Al3As2In3P4 [Cm] by MACE-MPA-0+D3(BJ) (machine-learned potential) -> formation enthalpy -0.3 eV per atom
CuO2Sn [P4mm], neutral copper antisite on the tin site, vs. pure elements, 32 atoms/cell by PBE+D3(BJ) -> formation energy E_f 2.0 eV
Bi3SbTe6 [Cm] by r²SCAN+D3(BJ) -> average volume per atom 34 Å3/atom
NbO4Zr [P-4m2], neutral missing oxygen atom (4-fold site), vs. pure elements, 24 atoms/cell by GGA-PBE (remark: doubtful: it includes the strain energy of another functional's geometry) -> formation energy E_f 4.3 eV
CN7Si6 [Pm], middle dopant pair by r²SCAN -> calculated largest gap near EF 2.423 eV, calculated energy separation between the highest filled and lowest empty states 0.814 eV
rammelsbergite (NiAs2) [Pnnm], (001) surface, 7.1 Å film by r²SCAN -> surface formation energy 1.2 J m-2
Al3As3In3PSb2 [P31m] by PET-OMat-S+D3(BJ) (machine-learned potential) -> formation enthalpy -0.2 eV per atom
MgO4SiZn [I212121], aluminum substituting for zinc, substituted fraction x = 1/4 by PW91 -> calculated largest gap near EF 3.269 eV, calculated energy separation between the highest filled and lowest empty states 0.000 eV
SnTe4Zr [P2/m], neutral tellurium antisite on the tin site, supercell size: 24 atoms by PBE+D3(BJ) -> average outward relaxation of the first-neighbor shell around the defect 0.005 Å, max. displacement of host atoms 0.046 Å
CuRbTe [P4/nmm] by GGA-PBE -> formation enthalpy -0.5 eV per atom
iron (Fe), slab model of the (001) surface, ~7 Å thick, outermost Fe replaced by Mn by GGA-PBEsol -> calculated VBM–CBM gap 0.0 eV
ordered Sn0.25Ge0.75Se, two-dimensional structure by revPBE (remark: doubtful: it relaxed to a cell whose proportions differ from the given one's by over 8%) -> conduction band minimum below the vacuum level 3.4 eV
scheelite-type lead tungstate [I41/a] by PET-OMat-S (machine-learned potential) -> average volume per atom 16 Å3/atom [lab value: volume 14.89 Å³/atom (diffraction)]
B2 RuAl [Pm-3m], (110) surface, 12.6 Å film by PET-MAD-S 1.6 (machine-learned potential) -> surface formation energy 2.5 J m-2
Al9Sr5 [R-3m], neutral missing aluminum atom (11-fold site), supercell size: 28 atoms by GGA-PBE -> average outward relaxation of the first-neighbor shell around the defect 0.013 Å, max. displacement of host atoms 0.199 Å
Ca2Si3C [R32], P substituting for C, 1 in 4 by GGA-PBE -> a-axis length 8.502 Å, lattice constant c 10.83 Å, average distance from the impurity site to the 3 nearest atoms 2.431 Å, volume change per atom 5.013 %
ZrTiO4 [I-4m2], (100) surface, 7.7 Å film by rigid-ion Morse (force field) -> surface formation energy 1.8 J m-2
platinum ditelluride (PtTe2) [P-3m1], (10-10) face, film 3.5 angstroms in thickness by GGA-PBE -> mean distance to the closest neighbouring atom 2.645 Å, extent of the slab's atomic coordinates along the surface normal 1.627 Å, shortest nearest-neighbor distance 2.645 Å
Ba2C2ClIN2S2 [Pm] by revPBE (remark: doubtful) -> hole effective mass (harmonic mean over directions) 1.271 mₑ
In3P2As [I-4m2], (100) surface, 8.4 Å film by PET-OMAD-S (machine-learned potential) -> surface formation energy 0.6 J m-2
cubic scandium nitride by RPBE -> average volume per atom 12 Å3/atom [lab value: volume 11.46 Å³/atom (diffraction)]
cupric oxide (CuO) [P42/mmc], (101) face, film 5.0 angstroms in thickness by GGA-PBEsol -> DOS within ~0.2 eV of EF 0.667 states/eV per atom
ordered Hf0.5Zr0.5N (001) [I41/amd], film 4.6 angstroms in thickness by GGA-PBE -> surface formation energy 1.5 J m-2
L11 AgPt (10-10) [R-3m], film 4.1 angstroms in thickness by GGA-PBE -> mean distance to the closest neighbouring atom 2.720 Å, extent of the slab's atomic coordinates along the surface normal 2.604 Å, shortest nearest-neighbor distance 2.625 Å